Calculated properties

MACE-MPA-0 (machine-learned potential) gives γ′-AlNi3 (Pm-3m) a volume per atom of 11 Å3/atom.
DFT (PBEsol) gives Sn2GeSeTe2 (P3m1) a volume per atom of 28 Å3/atom.
DFT (PBE) gives trigonal dititanium carbide (R-3m) a volume per atom of 13 Å3/atom.
PET-OMat-S (machine-learned potential) gives Ni3Sn-type Mg0.75Cd0.25 a volume per atom of 22 Å3/atom.
MACE-MPA-0+D3(BJ) (machine-learned potential) gives ordered In0.75Ga0.25Se (Pm) a volume per atom of 29 Å3/atom.
MACE-MPA-0+D3(BJ) (machine-learned potential) predicts that ordered W0.75Mo0.25STe0.75Se0.25 (Pm) has a volume per atom of 20 Å3/atom.
r2SCAN meta-GGA predicts that ordered In0.5Ga0.5P0.5Sb0.5 (Cm) has a volume per atom of 27 Å3/atom.
DFT (PBE) predicts that O8TiV3 (Cm) has a volume per atom of 12 Å3/atom.
GFN1-xTB (tight binding) predicts that ordered Sn0.75Si0.25 (P-4m2) has a volume per atom of 31 Å3/atom.
DFT (PBE) gives Ru2Pt (Immm) a volume per atom of 14 Å3/atom.
In experiments on SiC (R3m), the volume is 10.34 Å³/atom (diffraction). r2SCAN meta-GGA predicts that 4H-silicon carbide (P6_3mc) has a volume per atom of 10 Å3/atom.
DFT (PBE) gives ordered Na0.5Li0.5Ta0.5Nb0.5O3 (R3) a volume per atom of 12 Å3/atom.
PET-MAD-S 1.6 (machine-learned potential) predicts that ordered Sn0.5Si1.5GeC (Cm) has a volume per atom of 17 Å3/atom.
DFT (PBEsol) predicts that ordered Nb0.25Ta0.75O2 (C2/m) has a volume per atom of 12 Å3/atom.
MACE-MPA-0 (machine-learned potential) gives ordered Zr0.5Ti0.5O2 (P2_1) a volume per atom of 11 Å3/atom.
DFT (PBE) gives CN2Ta3 (Amm2) a volume per atom of 12 Å3/atom.